DFT results

Task: estimate the DFT-r2SCAN result for Sn$_3$Co$_8$Mn$_3$BaAs$_2$ (space group #123) (remark: the magnetic order is undecided).
Answer: magnetization M 0.0 μ_B/atom

Q: What does DD-RSH-CAM with spin-orbit coupling give for ScY$_3$S$_6$ (space group #206)?
A: The calculated E$_g$^dir − E$_g$ (DD-RSH-CAM) is 0.00 eV.

Task: estimate the DFT-r2SCAN result for MgCoGa2 (space group Pnma).
Answer: calculated density 6.14 g/cc, energy above the convex hull of competing phases -12 meV atom⁻¹, atomisation energy per atom 3.25 eV/atom and density of states at the Fermi energy 0.16 per eV per atom

Q: What does DFT-r2SCAN give for BaPdSnSe4 (space group I4/mcm)?
A: The average volume per atom is 29 Å³ per atom.

Q: What does r2SCAN+rVV10 give for NiAs-type scandium monotelluride (space group #194)?
A: The average volume per atom is 25 Å³ per atom.

Q: What does DFT-r2SCAN give for AlZnEr (space group #186)?
A: The incompressibility is 80 GPa.

Q: What does r2SCAN+U give for Ti$_{14}$Sr$_{17}$O$_{45}$ (space group #25)?
A: The calculated density is 4.85 g/cc and the energy above the convex hull of competing phases is 39 meV atom⁻¹.

Task: estimate the DFT-r2SCAN result for Mn2Pt2Cu3 (space group C2/m).
Answer: magnetization M 0.0 μ_B/atom

Q: What does DFT-r2SCAN give for the (11-2) surface of CeHf3O8 (space group P-1)?
A: The ionization energy is 6.9 eV.

Task: estimate the DFT-r2SCAN result for the (111) surface of NbTcTe (space group F-43m) (remark: may be polar).
Answer: specific surface energy 1.7 J m-2

Q: What does r2SCAN+rVV10 give for anorpiment (As2S3) (space group P-1)?
A: The heat of formation is -0.2 eV/atom.
Experimentally, As2S3 (amorphous) has a formation enthalpy of -66.9 kJ/mol, or -0.139 eV/atom (298.15 K).

Task: estimate the a learned potential, harmonic, on a structure that the potential relaxed and DFT didn't result for GaSi$_3$C$_3$N (space group #160).
Answer: minimum optical mode frequency at Γ from a machine-learning force field (MLFF, imaginary modes negative) 144 cm⁻¹, highest zone-centre mode wavenumber from an ML force field neglecting LO/TO splitting 938 cm⁻¹, minimum phonon frequency over cell-doubling q-points with a machine-learned interatomic potential (negative values denote imaginary frequencies) 85 cm⁻¹, largest imaginary phonon frequency from a machine-learning potential (given as negative, 0 if none) 0 cm⁻¹, phonon ω$_{max}$ (MLIP) 979 cm⁻¹ and average phonon frequency from a machine-learning interatomic potential 565 cm⁻¹

Task: estimate the DFT-r2SCAN result for Pd$_6$SrNa$_2$KB$_2$ (space group #191).
Answer: calculated density 6.21 g/cc, energy above the convex hull of competing phases 7 meV atom⁻¹, atomisation energy per atom 3.86 eV/atom and density of states at the Fermi energy 0.18 per eV per atom

Task: estimate the DFT-r2SCAN result for a (001) slab of LiTlBa$_2$Mg$_4$W$_2$O$_{24}$P$_4$ (space group #5).
Answer: E$_{vac}$ − E$_{VBM}$ (semilocal DFT) 9.71 eV and semilocal electron affinity χ = E$_{vac}$ − E$_C$ 6.86 eV

Task: estimate the DFT-HSE06 result for γ-Ge3N4 (space group Fd-3m).
Answer: calculated bandgap 3.4 eV

Q: What does DFT-HSE06 give for Ga14Se19 (space group C2)?
A: The calculated bandgap is 1.7 eV.

Task: estimate the DFT-r2SCAN result for a (310) slab of Ni$_4$Cu$_3$NdO$_{12}$ (space group #204).
Answer: specific surface energy 1.6 J m-2

Q: What does DFT-HSE06 give for Bi$_{16}$Ge$_2$Si$_{10}$O$_{49}$ (space group #1)?
A: The average volume per atom is 15 Å³ per atom.

Task: estimate the DFT-r2SCAN result for SrLaMgTaO6 (space group P21).
Answer: average volume per atom 13 Å³ per atom

Q: What does DFT-HSE06 give for Cu2GeS3 (space group Imm2)?
A: The heat of formation is -0.4 eV/atom.
In the lab, Cu2GeS3 (Cc) shows a formation enthalpy of -214 kJ/mol, or -0.369 eV per atom (by electromotive force measurements).

Task: estimate the r2SCAN+rVV10 result for Ac$_5$BaTe$_8$ (space group #82).
Answer: calculated density 7.57 g/cc, energy above the convex hull of competing phases -15 meV atom⁻¹, atomisation energy per atom 4.88 eV/atom and density of states at the Fermi energy 0.56 per eV per atom

Q: What does DFT-r2SCAN give for Nb$_2$HfCa$_2$RbCsO$_{10}$ (space group #14)?
A: The average volume per atom is 15 Å³ per atom.

Task: estimate the r2SCAN+rVV10 result for a (01-12) slab of YO (yttrium monoxide) (space group #166).
Answer: specific surface energy 1.0 J m-2

Task: estimate the DFT-HSE06 result for TiSi$_5$N$_8$ (space group #6).
Answer: calculated bandgap 3.5 eV